Computed values

As measured, LaC2 (I4/mmm) has a volume of 16.95 Å³/atom (diffraction). With BLYP, we obtain for tetragonal LaC₂ a volume of 18.0 Å³/atom.
With HSE06+D3, we obtain for h-MnHoO₃ an elastic constant C33 of 362 GPa, an elastic constant C44 of 110 GPa and an elastic constant C66 of 61.6 GPa.